DFT results

monoclinic Al2 Ca1 O4 (P21/m), compare: mixture / DFT-LDA / volume V calculated within the local density approximation (LDA) 9.99 Å^3/atom / E_form calculated within the LDA -3.437 eV atom⁻¹; vs observed: Al2 Ca1 O4 (P21/c): volume 12.73 Å³/atom (diffraction), formation enthalpy -3.4444 eV/atom (298.15 K)
Ta2V3CoOs2 (Pm) / r²SCAN / computed energy band gap 0.0 eV
tetragonal Ga1 Li2 Ni5 (I4/mmm) / GGA-PBE / formation energy per atom -0.1 eV atom⁻¹
monoclinic Co1 F6 Fe1 (P21/c), transition: Néel / r2SCAN+U linear response, Monte Carlo / Néel temperature from linear-response theory 377 K
rhombohedral C5 Ho1 Ta4 (R-3m) / GGA-PBE (remark: 4f moments left out) / magnetic moment per atom 0.0 μB per atom
hexagonal Ge3 La1 Mn1 (P63/mmc) / r²SCAN / D_calc 6.81 g/cm^3 / formation energy with respect to competing phases 47 meV atom⁻¹ / energy of cohesion 4.27 eV atom⁻¹ / electronic DOS g(EF) 0.42 per eV per atom
orthorhombic Ge1 Pt1 U1 (Imm2) / r²SCAN / magnetic moment per atom 0.0 μB per atom
orthorhombic Cd2SnO4 / r²SCAN / mean atomic volume 13 Å^3/atom; vs observed: volume 12.51 Å³/atom (diffraction)
Heusler Au2TiIn / GGA-PBE / magnetic moment per atom 0.0 μB per atom
NaMnFeO4 (Pc) / r2SCAN+U / computed energy band gap 1.9 eV
tetragonal Ba2 H5 Ni1 (I4mm) / r²SCAN / mean atomic volume 15 Å^3/atom
rhombohedral Bi2 Ge1 Te4 (R-3m) / r2SCAN+D4 / D_calc 7.24 g/cm^3 / formation energy with respect to competing phases 14 meV atom⁻¹; vs observed: density 7.54 g/cm³ (hexagonal, experimental density)
hexagonal Co1 Ge1 Na1 O4 (P-6), non-spin-polarized / r²SCAN / mean atomic volume 9 Å^3/atom
RbScZrO4 (P21/m) / r2SCAN+rVV10 / mean atomic volume 17 Å^3/atom
orthorhombic As2 Cd1 Na2 Ra1 (Pmc21) / HSE / computed energy band gap 0.4 eV
orthorhombic La1 Lu1 Se3 (Cmcm) / r²SCAN / D_calc 6.83 g/cm^3 / formation energy with respect to competing phases -6 meV atom⁻¹ / energy of cohesion 5.41 eV atom⁻¹
tetragonal B1 F4 Rb1 (I41/amd) / GGA-PBE / magnetic moment per atom 0.0 μB per atom
tetragonal S4 Si1 Zn2 (I-42m) / r2SCAN+rVV10 / D_calc 3.35 g/cm^3 / formation energy with respect to competing phases -1 meV atom⁻¹ / energy of cohesion 3.81 eV atom⁻¹
orthorhombic Cr1 F1 O3 V1 (Amm2) / r2SCAN+U / D_calc 4.56 g/cm^3 / formation energy with respect to competing phases -2 meV atom⁻¹
Ba2Cu3O4Br2 (I4/mmm) / GGA-PBE / computed energy band gap 0.0 eV
rhombohedral Bi2 Ca1 Te4 (R-3m) / r2SCAN+rVV10 / mean atomic volume 34 Å^3/atom
LiIrCdH6 (F-43m) / HSE / computed energy band gap 4.4 eV
tetragonal Be1 O3 Si1 (I-42d) / r²SCAN / mean atomic volume 10 Å^3/atom
GdNi5 (F-43m) / r²SCAN / D_calc 9.45 g/cm^3 / formation energy with respect to competing phases 135 meV atom⁻¹ / energy of cohesion 4.69 eV atom⁻¹ / electronic DOS g(EF) 1.20 per eV per atom; vs observed: GdNi5 (CaCu5 type, P6/mmm): density 9.07 g/cm³ (X-ray density from lattice constants)
rhombohedral Co2 Ga1 Rh4 Zn1 (R-3m) / r²SCAN / maximum magnetic moment on an individual atom 2.30 Bohr magnetons / saturation magnetisation μ_0M_s 0.76 T / modulus of the electron spin polarization P(EF) 86 % / energy by which FM order is favored over the best competing order 23 meV per magnetic atom
hexagonal Ag1 Ga5 Gd3 (P-62m) / r²SCAN / formation energy per atom -0.6 eV atom⁻¹
cubic Br1 Na1 O3 (P213) / r²SCAN / formation energy per atom -0.6 eV atom⁻¹; vs observed: formation enthalpy -334.1 kJ/mol (298.15 K, National Bureau of Standards evaluation of thermochemical measurements)
Cs2NaRhCl6 (Fm-3m) / GGA-PBE / magnetic moment per atom 0.0 μB per atom
cubic YOF (F-43m) / HSE / computed direct band gap 7.56 eV; vs observed: YOF (R-3m): band gap 7.2 eV (powder)
orthorhombic Cu1 Ge1 Mn1 (Cmcm) / r²SCAN / magnetic moment per atom 0.0 μB per atom
orthorhombic B2 O4 Pb1 (C222) / GGA-PBE / D_calc 6.84 g/cm^3 / formation energy with respect to competing phases 291 meV atom⁻¹ / energy of cohesion 5.79 eV atom⁻¹; vs observed: B2 O4 Pb1 (phase not stated): density 5.598 g/cm³ (293 K, anhydrous)
orthorhombic Co1 O5 Sc1 Ta1 (Cmc21) / GGA-PBE / magnetic moment per atom 0.0 μB per atom